crystal & space group & case & expt. & functional & remark & result \\
\hline
Sn3GeO8 & Cmmm & - & - & HSE06 & - & computed E$_{gap}$ 2.26 eV \\
tetragonal SnO$_2$ & P4$_2$/nmc & - & SnO2 (rutile (cassiterite), P42/mnm): highest zone-centre phonon 773 cm⁻¹ (Raman) & SCAN & without LO-TO splitting & top zone-centre optical mode 732 cm-1 \\
trigonal MgB$_2$F$_8$ & P-3m1 & - & - & PBE+D3(BJ) & doubtful & hole effective mass (harmonic mean over directions) 7.180 m₀ \\
monoclinic Y$_3$InAlN$_5$ & Cm & - & - & PBEsol & - & volume 13.1 A^3/atom \\
orthorhombic GeSnO$_2$ & Cmc2$_1$ & - & - & rVV10 & - & volume 17.1 A^3/atom \\
8H-ZnS & - & biaxial ε$_∥$ = -3%, (0001) plane & unstrained ZnS (8H, P63mc): band gap 3.83 eV & HSE06@PBE & - & computed E$_{gap}$ 3.21 eV \\
orthorhombic In$_2$AlN$_3$ & Cmc2$_1$ & at a pressure of 5 GPa & - & HSE06@PBE & - & computed E$_{gap}$ 1.60 eV \\
rhombohedral In$_5$P$_4$As & R3m & - & - & PET-MAD-S 1.6 (machine-learned potential) & - & volume 26.2 A^3/atom \\
La2NF2Br & P-6m2 & on the lattice of Y2NF2Br & - & PBEsol & - & computed E$_{gap}$ 2.23 eV \\
hexagonal InTe & P6$_3$/mmc & -0.8% uniaxial deformation along [11-20] & - & PBE+D3(BJ) & without LO-TO splitting & top zone-centre optical mode 203 cm-1 \\
CsTlClBr & P4mm & - & - & GW (G0W0@LDA) & - & computed E$_{gap}$ 4.85 eV \\
chalcopyrite CuInSe2 & I-42d & -1.5% biaxial strain in the (001) plane & - & PBEsol & - & out-of-plane strain normal to (001) 1.971 % \\
orthorhombic Hf$_2$ZrTiO$_8$ & C222 & (001) plane strained biaxially by +1.5%, remaining dimensions unchanged & - & r²SCAN & doubtful & hole effective mass (harmonic mean over directions) 3.218 m₀ \\
InGa3N4 & Pm & +2% uniaxial strain along [010], other dimensions held & - & SCAN & - & average electron effective mass 0.12 m₀ \\
Cd5SeTe4 & I-4 & +3% uniaxial strain along [110] & - & PBEsol & - & hole effective mass (harmonic mean over directions) 0.132 m₀; strain-induced change in total energy 2.995 meV per atom; σ (uniaxial, tension positive) 1.036 GPa \\
monoclinic LaAlTa$_2$O$_8$ & C2 & biaxial ε$_∥$ = -1%, (100) plane & - & HSE06 & - & computed direct band gap 4.998 eV \\
cubic SrRuO$_3$ & - & - & SrRuO3 (perovskite, Pnma): ordered moment 1.4 μB (for Ru, neutron diffraction) & WC & doubtful & largest atomic spin magnetic moment 0.957 μ_B \\
cubic Dy$_2$IrNi & Fm-3m & +1% uniaxial deformation along [001] & - & r²SCAN & - & net magnetization 2.39 μB/atom \\
HfWN & Cm & +2.25% shear strain between [100] and [001] & - & r2SCAN+rVV10 & - & D(E) averaged from about 0.2 eV below to about 0.2 eV above E$_F$ 0.309 states/eV per atom \\
rhombohedral NaNbN$_2$ & R-3m & +2% uniaxial deformation along [1-100] & - & MACE-MPA-0 (machine-learned potential) & - & strain-induced change in total energy 4.411 meV per atom; σ (uniaxial, tension positive) 5.655 GPa \\
orthorhombic ZrTi$_3$Si$_8$ & C222 & (001) plane strained biaxially by +1.5%, remaining dimensions unchanged & - & PBE & - & D(E) averaged from about 0.4 eV below to about 0.4 eV above E$_F$ 0.374 states/eV per atom; strain-induced change in total energy 7.324 meV per atom; average in-plane stress (tensile positive) 5.121 GPa \\
trigonal CrWN$_2$ & P-3m1 & - & - & PBE & doubtful & computed E$_{gap}$ 0.00 eV \\
Mn2CrO4 & Cc & - & - & r²SCAN & - & largest atomic spin magnetic moment 4.430 μ_B \\
orthorhombic HfTi$_3$Si$_8$ & Amm2 & - & - & PBE & - & volume 14.9 A^3/atom \\
rhombohedral Pb$_2$CGe & R3m & - & - & PET-OMat-S (machine-learned potential) & - & K$_0$ 45 GPa \\
tetragonal BaSrZr$_2$O$_6$ & P4/mmm & at a pressure of 12 GPa & - & LDA & - & lattice parameter a 4.050 angstrom; c-axis lattice parameter 8.097 angstrom; ρ 6.295 g/cm^3; avg. NN distance r$_{NN}$ 2.183 angstrom; shortest Zr nearest-neighbour distance 2.000 angstrom; longest center-to-vertex distance in the Zr coordination polyhedron 2.049 angstrom \\
rhombohedral Li$_2$TaNbO$_6$ & R3 & biaxial ε$_∥$ = -0.75%, (0001) plane & - & PBE & - & volume 11.4 A^3/atom \\
trigonal Ti$_2$NbN$_3$ & P-3m1 & - & - & PET-OMat-S (machine-learned potential) & - & K$_0$ 270 GPa \\
monoclinic Y$_2$AlGaN$_4$ & Pm & - & - & PBE & - & computed direct band gap 1.442 eV \\
orthorhombic PbZrO$_3$ & Amm2 & biaxial ε$_∥$ = -1.5%, (100) plane & - & PBEsol & - & longest center-to-vertex distance in the Pb coordination polyhedron 2.645 angstrom; out-of-plane strain normal to (100) 1.062 % \\
rhombohedral Ga$_7$P$_4$As$_3$ & R3 & - & - & HSE06@PBE & - & computed direct band gap 2.123 eV \\
Cd4STe2Se & Pmm2 & - & - & RPBE & - & volume 33.4 A^3/atom \\